r²SCAN predicts that trigonal LaCoPoO6 (P312, no. 149) (remark: without LO-TO splitting) has a top optical phonon of 657 cm⁻¹.

GGA-PBEsol gives monoclinic BaCa3Zn4Ge4 (C2/m, no. 12) (-2.4% uniaxial strain along [001]) a density of states within about 0.4 eV of the Fermi level of 0.262 states/eV per atom, an energy relative to the unstrained cell of 5.218 meV/atom and a uniaxial stress, positive in tension of -3.089 GPa.

PET-OMat-S (machine-learned potential) gives orthorhombic Zr2TaNbGe2 (Immm, no. 71) a bulk modulus of 147 GPa.

GGA-PBEsol predicts that tetragonal SiS2 (I-42d) (+0.8% biaxial strain in the (110) plane) has a volume of 21.8 Å³ per atom. In the lab, unstrained SiS2 (I-42d) shows a volume of 21.34 Å³/atom (diffraction).

r2SCAN+rVV10 predicts that orthorhombic CrAu5 (Cmmm, no. 65) (-2.25% biaxial strain in the (001) plane, other dimensions held) has a density of states within about 0.4 eV of the Fermi level of 0.308 states/eV per atom and a largest spin moment on one atom of 3.894 μB.

r²SCAN predicts that monoclinic PdPt5 (C2/m, no. 12) has a volume of 15.2 Å³ per atom.

r²SCAN predicts that tetragonal HgPbS2 (P-4m2, no. 115) has a lowest optical phonon at the zone centre (negative if imaginary) of 14.73 cm⁻¹.

GGA-PBEsol gives rhombohedral La2O3 (R-3, no. 148) a lowest optical phonon at the zone centre (negative if imaginary) of 97.27 cm⁻¹, a mean lattice thermal conductivity at 300 K of 5.210 W/(m K), a lattice thermal conductivity across the c axis at 300 K of 5.988 W/(m K), a lattice thermal conductivity along the c axis at 300 K of 3.654 W/(m K) and a mean lattice thermal conductivity at 300 K with a single isotope of each element of 5.210 W/(m K).

HISS gives Sn6SiO8 (F-43m) (at 7.5 GPa) (remark: without LO-TO splitting) a top optical phonon of 939 cm⁻¹.

optB86b-vdW predicts that orthorhombic VCrB2 (Amm2, no. 38) (at 10 GPa) has a volume of 8.4 Å³ per atom.

HSE gives orthorhombic GeHfO4 (C2221, no. 20) a computed band gap of 6.17 eV.

r²SCAN predicts that eta-AuSn4 (Ccce, no. 68) (-1.5% uniaxial strain along [100]) (remark: doubtful) has an energy relative to the unstrained cell of 1.247 meV/atom.

rev-vdW-DF2 predicts that tetragonal SrRh2Sn2 (I4/mmm, no. 139) has a density of states within about 0.2 eV of the Fermi level of 0.404 states/eV per atom.

vdW-DF2 gives cubic V3W5 (Im-3m, no. 229) (on the lattice of Nb3W5) a density of states within about 0.2 eV of the Fermi level of 0.751 states/eV per atom.

BEEF-vdW predicts that tetragonal Fe3Ga2Al (P4/mmm, no. 123) (remark: without LO-TO splitting) has a top optical phonon of 313 cm⁻¹.

SCAN predicts that SnPbSi2O8 (Cmmm) has a mean electron mass of 0.24 electron masses.